DFT results

Ti₈C₂N₃ (C2/m), at 3 gigapascals / r2SCAN / density of states within about 0.4 eV of the Fermi energy: 0.498 states/eV per atom
TiNb₄C₄ (I4/m), -1% [110] uniaxial strain / HSE06 / density of states within about 0.2 eV of the Fermi energy: 0.329 states/eV per atom
CrPt12 (Im-3) / SevenNet-l3i5 (machine-learned potential) (remark: not the ground state) / bulk elastic modulus: 190 GPa
Ta₃Nb₂VAs₃P₃ (C2), +4.5% strain along [001], no Poisson relaxation / r2SCAN / total energy per atom referenced to zero strain: 35.52 meV/atom / uniaxial stress (tension positive): 14.67 GPa
K₂Pd₂CoS₄ (Fmmm), ferromagnetic / PBEsol / E_form: -0.72 eV per atom
TaMnSe5 (P21/m), spins ferromagnetic / BEEF-vdW / magnetic moment: 0.52 μ_B/atom
SrY₂S₃ (P3̄m1), initial structure: P3̄m1, variant 2 / r²SCAN-L / V/N: 22.7 Å3/atom
Mg₄Zn₃O₇ (R3̄m) / r2SCAN / CBM effective mass: 0.36 m0
Y₂NiAl₄Ge₂ (I4/mmm) / SevenNet-0 (machine-learned potential) / V/N: 18.7 Å3/atom
Sr₄Ru₂CoNiSi₄ (Aem2) / r2SCAN / density of states within about 0.4 eV of the Fermi energy: 0.608 states/eV per atom / relative energy vs. I4̄2m ordering: 9.812 meV/atom
Ca₄Ir₄Ga₂SiGe (I4mm) / r2SCAN / E_form: -0.76 eV per atom
zircon-type scandium orthovanadate, (110) plane strained biaxially by +3%, remaining dimensions unchanged / HSE06 / calculated direct band gap: 4.103 eV / half-trace of the in-plane stress tensor (compression negative): 9.822 GPa [observed: unstrained ScVO4 (I41/amd): optical gap = 3.49 eV (77 K, lowest band of the luminescence excitation spectrum)]
PtSn2Nb2S10 (P-3m1), at 6 GPa / LDA / density of states within about 0.4 eV of the Fermi energy: 0.278 states/eV per atom
CsLaGe2O6 (P4/mmm) / r2SCAN (remark: doubtful: the gap is so narrow that the bands may be crossed or inverted) / calculated direct band gap: 0.257 eV
211 MAX phase Ti₂AlC, +3% (101̄0) biaxial strain / AM05 / calculated Eg: 0.00 eV [observed: unstrained Ti2AlC (MAX phase, P63/mmc): band gap = 0 eV (a metal, no gap)]
LaAgGa (P63/mmc) / HISS / V/N: 24.5 Å3/atom